DFT results

According to GFN1-xTB (tight binding), NbW₃S₄Se₄ (Pm) has a density of states within about 0.4 eV of the Fermi energy of 0.331 states/eV per atom.
As measured, LiCoO2 (R-3m) has a work function of 4.36 eV (p-type). At the DFT (PBEsol) level, the (11-20) surface of layered LiCoO2 (R-3m) (5.7 Å film) shows a work function Φ of 4.41 eV.
At the WC level, a (110) slab of LaPtGe (I4₁md) (thickness t = 6.1 Å) (remark: doubtful: it includes the strain energy of another functional's geometry) shows a γ_surf of 1.14 J/m².
At the DFT (PBEsol) level, Hf₃Si₃N₈ (C2) shows an electron effective mass m* of 0.63 m0.
According to DFT (PBE), N_O (next to 2 W) in RuWO₅ (Amm2) (dopant: N, 5%) has a density of states within about 0.4 eV of the Fermi energy of 0.275 states/eV per atom.
At the rev-vdW-DF2 level, HfZrSn₂S₈ (Pm) shows an electron effective mass m* of 0.75 m0.
At the r2SCAN meta-GGA level, Cd₃Ag₂Hg₁₀Te₁₅ (C2) (intermediate pair configuration) (remark: doubtful) shows a defect–defect interaction energy (negative if attractive) of 0.100 eV.
At the DFT-LDA level, a (101) slab of Zn₂GeS₄ (I4̄2m) (thickness t = 4.7 Å) shows an EA of 3.78 eV.
In experiments on KNiF3 (Pm-3m), the ordered moment is 2.2 μB (cubic, for Ni, 4.2 K). According to mBJ, cubic perovskite KNiF₃ has a max. atomic spin moment ms of 1.852 μ_B.
When Mg2Si (Fm-3m) is measured, the shear modulus is 47.6 GPa (single crystal, isotropic average of measured single-crystal elastic constants), the Young's modulus is 120 GPa (antifluorite), the C11 is 121 GPa, the C12 is 22 GPa, the C44 is 46.4 GPa (sound velocities) and the Poisson's ratio is 0.18. At the DFT (PBE) level, Mg2Si (Fm-3m) shows a Hill-averaged shear modulus GH of 45.92 GPa, an isotropic Young's modulus in the Voigt–Reuss–Hill (VRH) scheme of 107.7 GPa, a single-crystal elastic constant C11 of 117.1 GPa, a single-crystal elastic constant C12 of 23.63 GPa, a single-crystal elastic constant C44 of 45.40 GPa and a Poisson's ratio (Voigt–Reuss–Hill average) of 0.172.
According to DFT (PBEsol), Zr_Ti in tetragonal SrTiO₃ (substituted fraction x = 1/8) has an a-axis lattice constant of 5.545 Å, a cell length c of 7.877 Å, an average nearest-neighbor distance at the 6-coordinate dopant site of 2.056 Å and a relative variation of the volume per atom of 2.578 %.
According to rVV10, a sheet of LiSbO₂ (P4mm) (1-layer-thick film) has an electron effective mass m* of 0.34 m0.
Measurements on EuO (Fm-3m) find a work function of 1.8 eV. According to r2SCAN meta-GGA, the (110) surface of EuO (Fm-3m) (8.8 Å film) has a work function Φ of 2.48 eV.
According to DFT-LDA, Bi_Zn in ZnCdTe₂ (P4̄m2) (substituted fraction x = 1/8) has an a-axis lattice constant of 4.486 Å, a cell length c of 6.152 Å, an average nearest-neighbor distance at the 4-coordinate dopant site of 3.021 Å and a relative variation of the volume per atom of 3.109 %.
At the SevenNet-l3i5 (machine-learned potential) level, neutral V_O (site 6 of 6) in Mg₂CdZn₃O₆ (Cm) (24-atom supercell, elemental reference states) shows an E_f of 4.63 eV.
According to r2SCAN meta-GGA, FeCr₂O₄ (Fd3̄m) (remark: doubtful) has a density of states within about 0.4 eV of the Fermi energy of 0.389 states/eV per atom and a spin polarisation near the Fermi level of 99.71 %.